Simulation summary

Calculations on tetragonal AgCsF₅ in P4/nmm with r²SCAN yield a largest local moment of 0.14 μB, a magnetic polarization J of 0.00 T and an energy by which FM order is favored over the best competing order of -18 meV per magnetic atom. Calculations on cubic ReSr₂NaH₆ in Fm3̄m with r²SCAN yield an average volume per atom of 12.1 A^3/atom. Calculations on tetragonal TaGaSr₂O₆ in I4/m with r2SCAN+rVV10 yield an average volume per atom of 12.2 A^3/atom. In experiments on it, the volume is 12.27 Å³/atom (298 K, diffraction). With r²SCAN, we obtain for cubic RuMnVGe in F4̄3m a mass density of 9.27 g/cm³, a cohesive energy Ec of 4.81 eV per atom and an electronic DOS g(EF) of 0.14 per eV per atom. Calculations on tetragonal PtIrYSi₂ in P4/nmm with r²SCAN yield a bulk modulus K of 184 GPa. With GGA-PBE, we obtain for orthorhombic CoDy₂BaO₅ in Immm a mass density of 7.98 g/cm³, a formation energy ΔEcp relative to the most competing phases of 66 meV per atom and an electronic DOS g(EF) of 0.22 per eV per atom. Calculations on rhombohedral ScKSe₂ in R3̄m with r2SCAN+rVV10 yield a formation energy per atom of -1.89 eV per atom. With r²SCAN, we obtain for orthorhombic Co₂MnHfH in Immm a formation energy per atom of -0.32 eV per atom. Calculations on K3CoO2(O2) in Pmmm with HSE06 yield a largest local moment of 2.32 μB and a magnetic polarization J of 0.14 T. With r²SCAN, we obtain for tetragonal La₂BaSe₄ in I4̄2d a theoretical band gap of 2.20 eV. Calculations on orthorhombic MnO₅S in Pnma with r2SCAN+U yield a total magnetic moment per atom of 0.00 μB/atom. Calculations on tetragonal Bi₂LaO₄I in P4/mmm with HSE06 yield a theoretical Eg^dir of 2.54 eV. With r2SCAN+rVV10, we obtain for orthorhombic CrCuRbF₆ in Pnma a mass density of 4.26 g/cm³, a formation energy ΔEcp relative to the most competing phases of -16 meV per atom and a cohesive energy Ec of 4.31 eV per atom. With GGA-PBE, we obtain for tetragonal Cu₂MgLa₂ in P4/mbm a shear modulus G of 16 GPa and a Young's modulus E of 44 GPa. With r²SCAN, we obtain for orthorhombic Co₂Ce₂Li₇ in Cmmm an average volume per atom of 20.8 A^3/atom. With r2SCAN+rVV10, we obtain for fluorite EuF₂ a formation energy per atom of -4.13 eV per atom. When it is measured, the formation enthalpy is -1188 kJ/mol (298 K, Knudsen effusion with gas dissociation energy). Calculations on monoclinic V₂Cr₃NaS₈ in Cm with r²SCAN yield a mass density of 3.50 g/cm³, a cohesive energy Ec of 4.33 eV per atom and an electronic DOS g(EF) of 0.092 per eV per atom. With GGA-PBEsol, we obtain for hexagonal RuLaP in P6₃/mmc a formation energy per atom of -0.95 eV per atom. Calculations on Na2CuTaSe4 in Pma2 with HSE06 yield a total magnetic moment per atom of 0.00 μB/atom. Calculations on cubic ScGdF₆ in Fm3̄m with r²SCAN (remark: the magnetic order is undecided) yield a total magnetic moment per atom of 0.88 μB/atom. Calculations on tetragonal Ir₂NpGe₂ in I4/mmm with r²SCAN (remark: the magnetic order is undecided) yield a total magnetic moment per atom of 0.00 μB/atom. With r²SCAN, we obtain for hexagonal BaZnC₂O₆ in P6₃/m an ε_elec from r2SCAN of 2.89. Calculations on PtAl3 in Pnma with r²SCAN yield a formation energy per atom of -0.70 eV per atom. With r2SCAN+U, we obtain for inverse weberite Fe₂F₅·2H₂O an average volume per atom of 10.4 A^3/atom. In experiments on it, the volume is 10.37 Å³/atom (diffraction). With r2SCAN+rVV10, we obtain for rhombohedral DyRbS₂ in R3̄m a mass density of 4.82 g/cm³ and a formation energy ΔEcp relative to the most competing phases of -199 meV per atom. Calculations on LiClO4 in P-43m with HSE06 yield an average volume per atom of 11.5 A^3/atom. Experiment gives LiClO4 (Pnma) a volume of 12.05 Å³/atom (diffraction). With r2SCAN+rVV10, we obtain for Cs2Zn3TeS3 in C2/m an average volume per atom of 27.3 A^3/atom. With r2SCANh, we obtain for tetragonal AuLuBa₂O₄ in P4/mmm a total magnetic moment per atom of 0.00 μB/atom. Calculations on orthorhombic ThCuCsSe₃ in Cmcm with GGA-PBE yield a total magnetic moment per atom of 0.00 μB/atom. Calculations on Cu2MgO4 in P-1 with LDA yield a theoretical band gap of 0.00 eV. Calculations on CsRb4AuAs2 in R-3m with r2SCAN+rVV10 yield a total magnetic moment per atom of 0.00 μB/atom. Calculations on elpasolite CeNaCs₂F₆ with HSE06 yield a largest local moment of 0.93 μB, a magnetic polarization J of 0.06 T and an energy by which FM order is favored over the best competing order of 0.0 meV per magnetic atom.